BaSrAgGe (space group R3m) by optB88-vdW => average volume per atom 38.1 Å³/atom
rhombohedral In₆GaP₇ (space group No. 160) by PET-MAD-S 1.6 (machine-learned potential) => average volume per atom 24.9 Å³/atom
monoclinic Mg₂Si₂PSbAs₂ (space group No. 5), -1.5% biaxial strain in the (001) plane by vdW-DF3-opt1 => average volume per atom 23.7 Å³/atom
tetragonal Cd₂BaP₂ (space group No. 139) by DFT-r2SCAN => average volume per atom 25.0 Å³/atom
rhombohedral YInSTe (space group No. 160) by MACE-MPA-0 (machine-learned potential) => average volume per atom 31.2 Å³/atom
tetragonal Ag₂HfZn₃ (space group No. 123) by DFT (LDA) => average volume per atom 15.1 Å³/atom
cubic ScZrRuFe (space group No. 216), -0.75% biaxial strain in the (001) plane by DFT-r2SCAN => average volume per atom 15.9 Å³/atom
monoclinic scandium(III) selenide (Sc₂Se₃) (space group No. 15) by DFT (LDA) => average volume per atom 22.4 Å³/atom
orthorhombic WRuCoNi (space group No. 47) by DFT-r2SCAN => average volume per atom 12.5 Å³/atom
tetragonal CdZn₂STe₂ (space group No. 119), +3% uniaxial strain along [001] by DFT-PBEsol => average volume per atom 26.8 Å³/atom
tetragonal AuCu₄ (space group No. 139) by DFT-r2SCAN => average volume per atom 12.7 Å³/atom
rhombohedral MgCdSSe (space group No. 160) by DFT-r2SCAN => average volume per atom 25.7 Å³/atom
rhombohedral Ba₂PdLi (space group No. 160) by DFT-r2SCAN => average volume per atom 38.8 Å³/atom
cubic Ti₃W (space group No. 223) by EAM (force field) => average volume per atom 18.0 Å³/atom
cubic LiHfRhPb (space group No. 216) by DFT (LDA) => average volume per atom 16.4 Å³/atom
hexagonal RuNi₂Cu (space group No. 187), +0.5% biaxial strain in the (11-20) plane by DFT-r2SCAN => average volume per atom 11.7 Å³/atom
monoclinic CuAl₂Se₃Cl (space group No. 8) by SevenNet-0 (machine-learned potential) => average volume per atom 24.7 Å³/atom
monoclinic KAgO₂ (space group No. 15) by MS1 => average volume per atom 20.3 Å³/atom
rhombohedral In₂GaAlP₄ (space group No. 160) by PBEsol+D3 => average volume per atom 22.8 Å³/atom
manganese aluminum boride MAB phase, +3% biaxial strain in the (001) plane by DFT-r2SCAN => average volume per atom 9.3 Å³/atom; vs observed: unstrained Mn2AlB2 (Cmmm): volume = 9.35 Å³/atom (diffraction)
triclinic Sb₂SnSe₅ (space group No. 1) by SCAN+rVV10 => average volume per atom 33.2 Å³/atom
GaAl3 (space group Cmmm) by DFT-PBEsol => average volume per atom 16.4 Å³/atom
cubic RhRu (space group No. 221) by TPSS => average volume per atom 14.2 Å³/atom
AgGeNO (space group Pmc21) by r2SCAN+D3(BJ)-ATM => average volume per atom 14.7 Å³/atom
monoclinic VMoSi₃Ge (space group No. 8), +4.5% biaxial strain in the (100) plane by DFT-PBEsol => average volume per atom 14.3 Å³/atom
Mg2HfTiN4 (space group P2/m), +1.5% uniaxial strain along [001] by DFT-HSE06 => average volume per atom 10.5 Å³/atom
VCu3 (space group Pm-3m) by HISS => average volume per atom 13.5 Å³/atom
MgSiO3 post-perovskite (space group Cmcm), +2% uniaxial strain along [010] by DFT-r2SCAN => average volume per atom 8.3 Å³/atom; vs observed: unstrained MgSiO3 (Pbca): volume = 10.40 Å³/atom (diffraction)
Ti2Mo2Se5Te3 (space group P3m1), +1% biaxial strain in the (0001) plane by rVV10 => average volume per atom 24.4 Å³/atom
rhombohedral Nb₂Ni₃Co (space group No. 166), at 7.5 GPa by PET-MAD-S 1.6 (machine-learned potential) => average volume per atom 12.2 Å³/atom
orthorhombic MgZnTe₂ (space group No. 31) by DFT (LDA) => average volume per atom 30.3 Å³/atom
tetragonal Ga₂GeTe (space group No. 122), +1% biaxial strain in the (001) plane by DFT-r2SCAN => average volume per atom 26.8 Å³/atom